HSE06 hybrid DFT predicts that a neutral nitrogen monovacancy (V(N)) (next to 1 Ge and 3 Zr) in Zr3Ge2SiN8 (Imm2, #44) (28-atom supercell, elemental reference states) (remark: doubtful: it includes the strain energy of another functional's geometry) has an energy of formation of 3.03 eV.
DFT (PBEsol) predicts that a neutral Se-on-Sb antisite (6-fold site) in a sheet of BiSb2GaSe6 (20-atom cell) (remark: doubtful) has a vacuum work function of 5.49 eV.
r2SCAN meta-GGA gives a neutral lead monovacancy (V(Pb)) in PbOsO3 (I41/amd, #141) (supercell size: 40 atoms) a mean outward relaxation of the nearest neighbours around the defect of 0.081 angstrom and a largest atomic shift in the host crystal of 0.113 angstrom.
HSE06 hybrid DFT gives the (101) surface of CuAl5 (P4/mmm) (8.2 Å film) (remark: doubtful: it includes the strain energy of another functional's geometry) a γ_surf of 1.12 J m-2.
HSE06 hybrid DFT predicts that Ga substituting for Al (next to 4 Rh and 4 Ru) in Ru2Rh3CoAl6 (Fmmm) (1 in 12) (remark: doubtful) has a density of states within about 0.4 eV of the Fermi energy of 0.190 states/eV per atom.
r2SCAN meta-GGA gives an arsenic substitutional on nitrogen (As(N)) (site 3 of 7) in Sc4In3N7 (Imm2, #44) (on 1 of 14 sublattice sites) a substitution energy of 3.61 eV.
r2SCAN meta-GGA predicts that a neutral U vacancy in UCo2Si2 (Fmmm) (30-atom cell) has a density of states within about 0.4 eV of the Fermi energy of 0.708 states/eV per atom, a spin polarization around the Fermi energy of -14.85 %, a M_tot per cell of 0.763 μ_B and a maximum local spin moment of 2.060 μ_B.
r2SCAN meta-GGA gives orthorhombic perovskite yttrium indate an effective mass of electrons of 0.39 m_e.
PET-MAD-S 1.6 (machine-learned potential) predicts that bromine at a substitutional site (Br(Ge)) in hexagonal-diamond germanium (on 1 of 48 sublattice sites) has a substitution energy of 2.46 eV.
r2SCAN meta-GGA gives YSc4AlN6 (Cm) a lattice parameter a of 16.49 angstrom, a unit-cell parameter b of 3.175 angstrom and a lattice parameter c of 5.579 angstrom.
DFT (PBEsol) gives Sn5Ge7 (Cm, #8) a density of states within about 0.4 eV of the Fermi energy of 0.111 states/eV per atom.
ωB97X gives a bismuth substitutional on titanium (Bi(Ti)) in Ruddlesden–Popper Sr3Ti2O7 (I4/mmm, #139) (on 1 of 8 sublattice sites) a calculated maximum gap around the Fermi energy of 2.242 eV and a calculated energy of the lowest unoccupied state relative to the highest occupied state of 0.000 eV. Experiment gives undoped Sr3Ti2O7 (layered perovskite, I4/mmm) a band gap of 3.2 eV.
r2SCAN meta-GGA gives a (010)-oriented surface of BeZnSe2 (Pmn21, #31) (7.6 Å thick layer) an IP of 5.93 eV.
DFT (PBEsol) predicts that the (001) surface of TiO2 (Pnma) (13.6 Å film) has an IP of 6.65 eV. Measurements on TiO2 (P42/mnm) find an ionisation energy of 7.36 eV (single crystal, (001) face, photoelectron spectroscopy).
HSE06 hybrid DFT gives Ba3InSb2O9 (P-3m1, #164) an enthalpy of formation of -2.12 eV/atom.
HISS predicts that a (100)-oriented surface of plumbous oxide (PbO) (P212121, #19) (7.9 Å thick layer) has an E_vac − E_CBM of 2.50 eV.
r2SCAN meta-GGA gives a (100)-oriented surface of AgSn5 (Cmmm, #65) (7.5 Å thick layer) an avg. NN distance rNN of 2.966 angstrom, a film thickness measured between the outermost atomic centers of 5.239 angstrom and a minimum nearest-neighbour distance of 2.805 angstrom.
r2SCAN meta-GGA predicts that a (101)-oriented surface of Ta5Rh4Pd (P4/mmm, #123) (8.4 Å thick layer) has a vacuum work function of 4.09 eV.
SevenNet-l3i5 (machine-learned potential) gives a neutral Al vacancy (4-fold site) in LaIr2CoAl4 (R-3m) (32-atom cell, from the pure elements) an energy of formation of 1.97 eV.
MACE-MPA-0 (machine-learned potential) gives Co7Cu (Imm2) a GH of 83.59 GPa, a Young's modulus (Voigt–Reuss–Hill average) of 218.1 GPa, a Poisson's ratio from the Hill-averaged bulk and shear moduli of 0.305, a polycrystalline longitudinal elastic wave velocity vl of 5.760 km s⁻¹, a vt (polycrystal) of 3.051 km s⁻¹ and an elastic-constant Debye temperature TD of 456.4 K.
DSH gives NaFeSe2O8 (C2/m, #12) a calculated maximum gap around the Fermi energy of 5.869 eV, a calculated energy of the lowest unoccupied state relative to the highest occupied state of 5.869 eV and a maximum local spin moment of 4.413 μ_B.
r2SCAN+D3(BJ) predicts that Sr6CuAg5Zn6 (P-62m, #189) has an enthalpy of formation of -0.15 eV/atom.
r2SCAN+rVV10 gives SrMn2F6 (C2/m, #12) (remark: not the ground state) a maximum local spin moment of 4.364 μ_B.
HSEsol predicts that a tantalum substitutional on aluminum (Ta(Al)) in rhombohedral BiAlO3 (on 1 of 8 sublattice sites) (remark: doubtful: the k-points may have missed a band edge, or a crossing of bands) has a calculated energy of the lowest unoccupied state relative to the highest occupied state of 1.096 eV.